First-principles data

Crystal & Symmetry & System & Functional & Remark & Result & measured \\
\hline
Si$_2$N$_2$O (disilicon dinitride oxide) & Cmc2$_1$, No. 36 & +2% uniaxial strain along [100] & PET-OMat-S (machine-learned potential) & - & energy relative to the unstrained cell 4.189 meV/atom; uniaxial stress, positive in tension 5.558 GPa & - \\
Bi2S3 & R-3m & on the lattice of Bi2Se3 & PBE+D3(BJ) & - & elastic constant C33 5.94 GPa; elastic constant C44 6.76 GPa; Poisson's ratio (Hill average) 0.130 & - \\
Ag1 Cu1 Pd1 Sn1 & R3m, No. 160 & at 6 GPa & r2SCAN meta-GGA & - & lattice constant a 4.447 Å; lattice constant c 21.87 Å; density 10.55 g/cm³; mean distance to the nearest neighbour 2.631 Å; shortest distance from Ag to its first shell of neighbours 2.576 Å; longest distance from Ag to its first shell of neighbours 3.342 Å & - \\
KGeI3 & Pm-3m & - & PET-MAD-S 1.6 (machine-learned potential) & without LO-TO splitting & highest zone-center phonon frequency 60 cm-1 & - \\
Hf3 O8 Ti1 & P4/mmm, No. 123 & - & DFT (PBEsol) & - & volume 10.2 Å³/atom & - \\
Ge1 Hg1 I4 & - & isolated sheet & PET-OMat-S (machine-learned potential) & - & formation energy -0.41 eV/atom & - \\
La1 O6 Pb2 Ta1 & C2/m, No. 12 & +2.4% biaxial strain in the (001) plane, other dimensions held & MACE-MPA-0 (machine-learned potential) & - & energy relative to the unstrained cell 14.03 meV/atom; mean in-plane stress, positive in tension 5.594 GPa & - \\
C2 Co3 Mg2 Ni3 & P$\bar{4}$m2, No. 115 & +3% biaxial strain in the (001) plane & MACE-MPA-0 (machine-learned potential) & - & energy relative to the unstrained cell 18.37 meV/atom; mean in-plane stress, positive in tension 8.437 GPa & - \\
Ag3 Cu1 In8 & C222, No. 21 & -4.5% biaxial strain in the (001) plane & PET-MAD-S 1.6 (machine-learned potential) & - & volume 20.9 Å³/atom & - \\
δ-molybdenum mononitride & P6$_3$mc, No. 186 & - & DFT (PBE) & - & volume 10.1 Å³/atom & volume = 10.01 Å³/atom (diffraction) \\
Ag1 In1 O6 P2 & C2, No. 5 & - & PBE+D3(BJ) & - & mean distance from the Ag site to its 2 nearest neighbours 2.551 Å & - \\
HfZrO4 & P-4m2 & -3% biaxial strain in the (100) plane & DFT (PBEsol) & - & theoretical band gap 4.00 eV & - \\
pyrite-type ruthenium disulfide & - & at 9 GPa & r2SCAN meta-GGA & without LO-TO splitting & highest zone-center phonon frequency 460 cm-1 & - \\
BaSrTi$_2$O$_6$ (BST50) & Fm$\bar{3}$m, No. 225 & - & optB88-vdW & doubtful: the cells may differ in a second way, such as a distortion that only some of them made, so their differences needn't come from the stated change & theoretical band gap 1.77 eV & Ba0.5Sr0.5TiO3 (alloy, Pm-3m): optical gap = 3.2 eV (film, spin-coated at 8000 rpm on Si(100), annealed 850 C, reflectance Tauc plot) \\
Cr1 Se4 Ta1 & - & isolated sheet, +0.8% uniaxial strain along a shortest lattice vector & DFT (PBEsol) & - & work function 5.06 eV & - \\
LiAlPBr & R3m & - & DFT-LDA & - & theoretical band gap 0.00 eV & - \\
In2 Mn1 O8 Pd3 & P$\bar{1}$, No. 2 & - & PBE+U & - & largest spin moment on one atom 3.990 μB & - \\
Hf1 N6 Ti1 Zr4 & Cm, No. 8 & -1.2% biaxial strain in the (100) plane & optB88-vdW & - & density of states within about 0.4 eV of the Fermi level 0.305 states/eV per atom & - \\
Hf2 O6 Sn1 Sr1 & P4/mmm, No. 123 & - & MACE-MPA-0 (machine-learned potential) & - & shear modulus (Hill average) 74.96 GPa; Young's modulus (Hill average) 195.6 GPa; elastic constant C11 324.3 GPa; elastic constant C12 89.64 GPa; elastic constant C13 87.66 GPa; elastic constant C33 325.4 GPa & - \\
MnB$_2$ (manganese diboride) & P6/mmm, No. 191 & +4.5% shear strain between [11-20] and [0001] & SCAN & not the ground state & density of states within about 0.2 eV of the Fermi level 0.380 states/eV per atom; mean Fermi velocity 4.244 10⁵ m/s; spin polarisation near the Fermi level 4.75 %; largest spin moment on one atom 2.182 μB & unstrained MnB2 (P6/mmm): ordered moment = 2.6 μB (powder, for Mn, neutron diffraction) \\
Ga2 Ge2 Li1 Mg1 & P3m1, No. 156 & +2.25% shear strain between [0001] and [1-100] & AM05 & - & density of states within about 0.2 eV of the Fermi level 0.290 states/eV per atom; energy relative to the unstrained cell 0.842 meV/atom; shear stress 0.662 GPa & - \\
Ag1 Li1 O6 Ta2 & Cmmm, No. 65 & - & DFT (PBEsol) & - & mean electron effective mass 0.40 m_e & - \\
Bi1 Cu1 In1 Zr1 & P4/nmm, No. 129 & +2% biaxial strain in the (001) plane, other dimensions held & DFT (PBE) & - & mean distance to the nearest neighbour 2.926 Å; shortest distance from Bi to its first shell of neighbours 2.809 Å; longest distance from Bi to its first shell of neighbours 3.077 Å & - \\
MoMn3Cu2C & Fd-3m & - & DFT (PBE) & - & formation energy 0.34 eV/atom & - \\